Simulation summary

## zinc-blende ZnSe, -1.5% strain applied along the [001] axis
LDA results
remark: doubtful
average ε∞: 7.483
long-wavelength index of refraction (isotropic average): 2.735
experiment: unstrained ZnSe (F-43m): electronic permittivity = 5.9, refractive index = 2.4 (infrared)

## TiNbAl (space group P6₃/mmc)
HSE06 results
bulk elastic modulus: 152 GPa

## AlZr₂Sn (space group I4/mmm)
HSE06 results
C13: 77.69 GPa
C33: 177.0 GPa
C44: 84.86 GPa
Poisson's ratio (Voigt–Reuss–Hill average): 0.359

## AgCuAl (space group P6̄m2)
r2SCAN results
calculated VBM–CBM gap: 0.00 eV

## Cd₃HgSe₄ (space group P3m1)
RS-DDH results
calculated minimum vertical band gap: 0.907 eV

## Ga₂SiTe (space group I4̄2d), +2% strain applied along the [001] axis
TPSSh results
calculated VBM–CBM gap: 1.32 eV

## NbCoCu4 (space group F-43m)
LDA results
density of states within about 0.2 eV of the Fermi energy: 0.404 states/eV per atom

## Cu₂SiTe₃ (space group Imm2)
LDA results
density of states within about 0.2 eV of the Fermi energy: 0.140 states/eV per atom

## Ca₂Mg₃La (space group P4/mmm)
HSEsol+SOC results
density of states within about 0.2 eV of the Fermi energy: 0.800 states/eV per atom

## LiRuF₆ (space group R3̄)
LDA results
remark: doubtful: it relaxed to a cell whose proportions differ from the given one's by over 8%
highest spin moment of any atom: 1.934 μ_B

## Zr₆CdAg (space group Pm3̄)
PBEsol results
Poisson's ratio (Voigt–Reuss–Hill average): 0.298
polycrystalline longitudinal sound velocity: 4.792 km s⁻¹
polycrystalline transverse sound velocity: 2.569 km s⁻¹
elastic-constant Debye temperature TD: 310.0 K

## K₂Mg₂PBi (space group P4mm)
PBEsol results
remark: doubtful
average ε∞: 8.528
lattice thermal conductivity (κxx + κyy + κzz)/3 at 300 K: 1.947 W/m-K
lattice thermal conductivity perpendicular to the c axis at 300 K: 2.433 W/m-K
c-axis κ_lat at 300 K: 0.975 W/m-K
orientation-averaged phonon thermal conductivity at 300 K for isotopically pure material: 1.960 W/m-K
long-wavelength index of refraction (isotropic average): 2.920

## Al4SiGe3O14 (space group R-3m)
MACE-MPA-0 (machine-learned potential) results
bulk elastic modulus: 223 GPa

## HfZrZn2 (space group P4mm)
LDA results
calculated VBM–CBM gap: 0.00 eV

## Ti₃RuNiCu (space group P4mm)
PET-OMat-S (machine-learned potential) results
maximum phonon frequency at Γ (simulation cell): 295.7 cm^-1

## TiAu₄Ag (space group C2/m)
PBEsol+DMFT results
largest lasting magnetic moment of any d shell in the paramagnetic regime: 0.307 μ_B
maximum instantaneous local moment of a d shell: 1.668 μ_B
quasiparticle mass enhancement: 1.194

## Y₆Mg₂AlIn₃ (space group I4mm)
HSE06 results
ΔHf: -0.45 eV atom⁻¹

## hafnium germanate (HfGeO₄) (space group Cmmm)
MS2 results
remark: doubtful: it includes the strain energy of another functional's geometry
ΔHf: -2.53 eV atom⁻¹

## Rb₄OBrI (space group I4mm)
HSE06 results
calculated VBM–CBM gap: 1.86 eV

## Ti₂MnB₂ (space group Cmmm)
HSE06 results
density of states within about 0.2 eV of the Fermi energy: 0.180 states/eV per atom

## 3R-copper(I) gallium oxide
PBEsol results
remark: without LO-TO splitting
highest optical phonon frequency at Γ: 705 cm^-1
experiment: highest zone-centre phonon = 729 cm⁻¹ (rhombohedral delafossite, Raman spectroscopy)

## Ga₃P₂As (space group P3m1), (0001) biaxial strain, ε = -2.25%
PET-OMAD-S (machine-learned potential) results
lattice thermal conductivity (κxx + κyy + κzz)/3 at 300 K: 34.30 W/m-K
lattice thermal conductivity perpendicular to the c axis at 300 K: 36.46 W/m-K
c-axis κ_lat at 300 K: 29.99 W/m-K
orientation-averaged phonon thermal conductivity at 300 K for isotopically pure material: 35.36 W/m-K

## Hf₂TiNbGe₂ (space group P4̄m2)
PBEsol results
lowest zone-center optical phonon frequency (negative if imaginary): 96.18 cm^-1
ρph(300 K) in the ab plane: 24.25 μΩ-cm
phonon contribution to the c-axis resistivity at 300 K: 34.51 μΩ-cm
total EPC strength λ: 0.321
electron mean free path at 300 K: 6.000 nm

## H₄GeNCl₃ (space group R3), P = 1 GPa
HSE06+D3 results
length of lattice vector a: 7.046 Å
lattice parameter c: 10.60 Å
mass density: 2.154 g/cm3
average distance from each atom to its closest neighbor: 1.588 Å
smallest first-neighbour distance of germanium: 2.359 Å
maximum distance from Ge to its first-shell neighbors: 2.359 Å

## LaRh₂SiAs (space group I4mm)
BLYP results
ΔHf: -0.88 eV atom⁻¹

## zinc metagermanate ilmenite, (112̄0) biaxial strain, ε = +3%
RS-DDH results
calculated VBM–CBM gap: 4.78 eV

## Cu₂ZnSnSeTe₃ (space group Cm), (001) biaxial strain, ε = +3%
HSE06 results
remark: doubtful
calculated VBM–CBM gap: 0.44 eV

## Sc3Pd2Ni (space group P4/mmm), -1% uniaxial strain along [110]
HSE06 results
volume: 17.1 Å^3/atom

## In₂Al₂PAs₃ (space group P4̄m2), (110) biaxial strain, ε = +1%
HSE12 results
calculated minimum vertical band gap: 1.833 eV
strain energy: 1.615 meV per atom
average in-plane stress (tensile positive): 1.034 GPa

## SnGe3 (space group P-4m2), +1% biaxial strain in the (001) plane
GFN1-xTB (tight binding) results
volume: 26.3 Å^3/atom

## Ba₂CaSe₃ (space group P3̄m1)
LDA results
bulk elastic modulus: 48 GPa

## Sn₂CGe (space group P6₃mc), (101̄0) biaxial strain, ε = -2.4%
OFR2 results
density of states within about 0.2 eV of the Fermi energy: 0.170 states/eV per atom